According to DFT-PBEsol, Cd4TeSe3 (space group Pm-3m) has an average volume per atom of 23.6 A^3/atom.
According to DFT-PBE, Sn4GeSi4C3 (space group Cm) has an average volume per atom of 19.5 A^3/atom.
According to DFT-r2SCAN, Sn2SiGe3 (space group P3m1) has an average volume per atom of 26.2 A^3/atom.
According to PET-MAD-S 1.6 (machine-learned potential), Au3RbK2Sb2 (space group R3m) has an average volume per atom of 31.7 A^3/atom.
At the MACE-MPA-0 (machine-learned potential) level, Zr4Hf8Lu3Y (space group P-6m2) shows an average volume per atom of 24.2 A^3/atom.
According to DFT (LDA), AlGaP2 (space group P-4m2) has an average volume per atom of 19.9 A^3/atom.
At the SevenNet-l3i5 (machine-learned potential) level, Cu2Ni (space group Fm-3m) shows an average volume per atom of 13.7 A^3/atom.
According to PET-OMAD-S (machine-learned potential), rock-salt rubidium hydride has an average volume per atom of 26.1 A^3/atom. As measured, it has a volume of 27.35 Å³/atom (298 K, diffraction).